First-principles data

With PET-OMat-S (machine-learned potential), we obtain for Pb2FeCoO6 [Fm-3m] (remark: without LO-TO splitting) a highest optical phonon frequency at Γ of 553 cm⁻¹. With PBEsol, we obtain for TiSnO<sub>4</sub> [Cmmm] (remark: without LO-TO splitting) a highest optical phonon frequency at Γ of 761 cm⁻¹. With PBEsol, we obtain for A-type yttrium sesquioxide (under biaxial strain of +2% in the (10-10) plane) (remark: without LO-TO splitting) a highest optical phonon frequency at Γ of 508 cm⁻¹. In the lab, unstrained Y2O3 (Ia-3) shows a highest zone-centre phonon of 592 cm⁻¹ (powder, Raman). Calculations on alpha-NaAlO2 [R-3m] (+0.5% uniaxial strain along [1-100]) with PBE (remark: without LO-TO splitting) yield a highest optical phonon frequency at Γ of 649 cm⁻¹. Calculations on ordered Ge<sub>0.75</sub>Si<sub>0.25</sub> [P-4m2] (under biaxial strain of -2% in the (100) plane) with PET-MAD-S 1.6 (machine-learned potential) (remark: without LO-TO splitting) yield a highest optical phonon frequency at Γ of 410 cm⁻¹. With GFN1-xTB (tight binding), we obtain for zincblende gallium monoarsenide (under uniaxial strain of +4.5% in the [110] direction) (remark: without LO-TO splitting) a highest optical phonon frequency at Γ of 215 cm⁻¹. Experiment gives unstrained GaAs (F-43m) a highest zone-centre phonon of 269 cm⁻¹ (far-infrared ellipsometry). Calculations on Zn2STe [P3m1] (-2.25% biaxial strain in the (11-20) plane, other dimensions held) with PET-OMat-S (machine-learned potential) (remark: without LO-TO splitting) yield a highest optical phonon frequency at Γ of 299 cm⁻¹. Calculations on Mg<sub>2</sub>AsCl [P3m1] (under biaxial strain of +1.2% in the (0001) plane) with PBE+D3(BJ) (remark: without LO-TO splitting) yield a highest optical phonon frequency at Γ of 351 cm⁻¹. With PET-OMat-S (machine-learned potential), we obtain for EuGeN<sub>2</sub> [P3m1] (remark: without LO-TO splitting) a highest optical phonon frequency at Γ of 694 cm⁻¹. Calculations on TiMoCN [P3m1] with PET-MAD-S 1.6 (machine-learned potential) (remark: without LO-TO splitting) yield a highest optical phonon frequency at Γ of 686 cm⁻¹. Calculations on ZrPtSi [F-43m] with PET-OMat-S+D3(BJ) (machine-learned potential) (remark: without LO-TO splitting) yield a highest optical phonon frequency at Γ of 270 cm⁻¹. With EAM (force field), we obtain for ZrTa<sub>2</sub> [I4/mmm] (+3% [001] uniaxial strain, lateral dimensions fixed) (remark: without LO-TO splitting) a highest optical phonon frequency at Γ of 170 cm⁻¹. With Tersoff (force field), we obtain for ordered Si<sub>0.5</sub>Ge<sub>0.5</sub> [P3m1] (under biaxial strain of +1.5% in the (0001) plane) (remark: without LO-TO splitting) a highest optical phonon frequency at Γ of 497 cm⁻¹. Experimentally, Si0.5Ge0.5 (diamond-type random alloy, Fd-3m) has a highest zone-centre phonon of 490 cm⁻¹ (film, 300 K, Raman scattering). Calculations on hafnium(IV) telluride [P-3m1] with LDA (remark: without LO-TO splitting) yield a highest optical phonon frequency at Γ of 186 cm⁻¹. Calculations on ZnLa2TiO6 [R-3] with PBE (remark: without LO-TO splitting) yield a highest optical phonon frequency at Γ of 682 cm⁻¹. With PBE, we obtain for Ga5AlP6 [P3m1] (+0.5% biaxial strain in the (0001) plane) (remark: without LO-TO splitting) a highest optical phonon frequency at Γ of 438 cm⁻¹. Calculations on BaBiS<sub>2</sub>F [P4/nmm] with PBEsol+D3(BJ) (remark: without LO-TO splitting) yield a highest optical phonon frequency at Γ of 370 cm⁻¹. Calculations on zirconium silicon sulfide [P4/nmm] (under biaxial strain of +1.2% in the (001) plane) with MACE-MPA-0+D3(BJ) (machine-learned potential) (remark: without LO-TO splitting) yield a highest optical phonon frequency at Γ of 341 cm⁻¹. Measurements on unstrained ZrSiS (tetragonal PbFCl-type, P4/nmm) find a highest zone-centre phonon of 347 cm⁻¹ (single crystal, 300 K, Raman spectroscopy). Calculations on Zn<sub>2</sub>PCl [P-6m2] with SevenNet-l3i5 (machine-learned potential) (remark: without LO-TO splitting) yield a highest optical phonon frequency at Γ of 246 cm⁻¹. Calculations on BaZrO3 [Cmmm] (on the lattice of PbZrO3) with PBEsol (remark: without LO-TO splitting) yield a highest optical phonon frequency at Γ of 548 cm⁻¹. Experimentally, unstrained BaZrO3 (cubic perovskite, Pm-3m) has a highest zone-centre phonon of 516 cm⁻¹ (single crystal, infrared reflectivity with Kramers-Kronig analysis). Calculations on SmMn<sub>2</sub>Si<sub>2</sub> [I4/mmm] with MACE-MPA-0 (machine-learned potential) (remark: without LO-TO splitting) yield a highest optical phonon frequency at Γ of 341 cm⁻¹. Calculations on Ru<sub>2</sub>Ni [P6<sub>3</sub>/mmc] with PBEsol (remark: without LO-TO splitting) yield a highest optical phonon frequency at Γ of 284 cm⁻¹. Calculations on osbornite (titanium(III) nitride) with PBE (remark: without LO-TO splitting) yield a highest optical phonon frequency at Γ of 507 cm⁻¹. With SevenNet-0 (machine-learned potential), we obtain for FePb<sub>3</sub>S<sub>4</sub> [Cmmm] (remark: without LO-TO splitting) a highest optical phonon frequency at Γ of 268 cm⁻¹.